At the anisotropic Eliashberg theory in PBEsol level, Hf2BBi in No. 194 shows a superconducting transition temperature from anisotropic Eliashberg theory of 0.4 K.
At the r2SCAN+D4 level, LiI3 in No. 5 shows a density of 4.18 g/cm^3.
According to r2SCAN, YCu2Ge2 in No. 139 has a frequency of the highest optical mode at q = 0 neglecting LO–TO splitting of 262 1/cm, a min. optical phonon freq. of 65 1/cm and an in-phase vibration frequency of Y and its periodic replicas of 120 1/cm.
According to r2SCAN, CdSeO3 in No. 62 has a magnetic moment per atom of 0.00 μB/atom.
According to a calculation of effective masses (r2SCAN on HSE06's structure, without spin-orbit coupling), rhombohedral perovskite LaAlO3 has an avg. mh* of 1.80 mₑ, an electron effective mass for density of states calculations of 1.32 mₑ, a lightest principal electron mass of 0.84 mₑ, an electron effective mass in the heaviest direction of 0.86 mₑ, an energy of the next band above the CBM at the same k-point, relative to the CBM of 0.00 eV and a m*_DOS,h of 5.66 mₑ.
At the r2SCAN level, Cs2Rb2MoO5 in No. 5 shows a magnetic moment per atom of 0.00 μB/atom.
At the r2SCAN+rVV10 level, RbCdSb in No. 129 shows an E_f of -0.51 eV atom⁻¹.
At the HSE06 level, KTlCN2 in No. 8 shows a computed Eg^dir of 3.22 eV.
At the r2SCAN level, Zr2PdH2 in No. 139 shows a phonon-limited resistivity along the most conductive direction at room temperature of 50.57 uOhm cm.
According to PBEsol, at 300 K with vibrations, HoPd2Ge2 in No. 139 has a finite-temperature volume V at room temperature (DFT-PBEsol, vibrations included) of 17.88 Å³/atom. Experimentally, HoPd2Ge2 (I4/mmm) has a volume of 17.78 Å³/atom (diffraction).
At the r2SCAN+rVV10 level, RbGaBr4 in No. 62 shows a frequency of the highest optical mode at q = 0 neglecting LO–TO splitting of 294 1/cm.
According to an independent-particle absorption spectrum (r2SCAN+rVV10, shifted to HSE06's gap), WSi2P4 in No. 194 has a Δn at 589 nm of 0.015, a real part of the complex refractive index at 589 nm of 3.62 and a computed blueshift of the optical absorption onset from the electronic band gap of 0.00 eV.
At the r2SCAN+DMFT on the frontier bands at 600 K, paramagnetic level, SrCuO2 in Cmcm (bands: r2scan, kelvin: 600) shows a paramagnetic gap from DMFT on the frontier bands of 1.9 eV and a persistent local magnetic moment along one axis in the paramagnetic state (frontier-band DMFT) of 1 μ_B. Measurements on SrCuO2 (Cmcm) find a band gap of 1.42 eV (single crystal, 300 K, polarized absorption).
At the the Wannier-Mott model (on r2SCAN's masses and permittivity) level, Hg(OH)F in P212121 shows an exciton Bohr radius (Wannier-Mott model) of 3.2 Å and a Wannier–Mott exciton Rydberg energy Ry* of 0.652 eV.
According to r2SCAN+rVV10, PdSeBr in No. 131 has a density of 6.20 g/cm^3, an E_hull (compound itself excluded from the hull) of -29 meV atom⁻¹, an E_coh per atom of 3.28 eV atom⁻¹ and a DOS at the Fermi level of 0.27 per eV per atom.
According to r2SCAN+rVV10, TlO(OH) in No. 160 has a mean atomic volume of 12.3 Å³/atom.
According to r2SCAN+rVV10, Ba3SiS in No. 62 has a mean atomic volume of 38.8 Å³/atom.
According to a calculation of effective masses (r2SCAN on HSE06's structure, without spin-orbit coupling), Bi2Si2O7 in No. 12 has a smallest principal effective mass of holes of 0.70 mₑ, a largest principal effective mass of holes of 2.07 mₑ, an energy separation between the highest and second-highest valence bands at the VBM k-point of 1.31 eV, a minimum CB to CB+1 separation ΔE_min around the CBM of 1.82 eV and a smallest separation ΔE_min to the next band for near-edge hole states of 1.02 eV.
According to r2SCAN with independent particles and r2SCAN's gap, where absorption reaches 1 per μm, MgCdSn2P4 in No. 17 has a photon energy at which the absorption coefficient reaches 1 μm⁻¹ of 1.39 eV.
At the a fit to the RPA's screening (on r2SCAN's bands) level, Li4AgCl5 in C2/m shows a range-separation parameter μ of 1.31 Å⁻¹.
At the GW (G0W0 from r2SCAN) level, CdSb2O6 in No. 162 (start: r²SCAN) shows a computed band gap of 4.05 eV. Experimentally, it has a band gap of 3.48 eV (powder, diffuse reflectance).
At the r2SCAN level, TlScOF2 in No. 123 shows an E_f of -3.09 eV atom⁻¹.
At the HSE06 level, Bi2TeO6 in No. 64 shows a mean atomic volume of 13.4 Å³/atom.
At the time-dependent r2SCAN level, TcNiIr in No. 63 shows a TDDFT principal electron energy-loss peak position of 30.0 eV.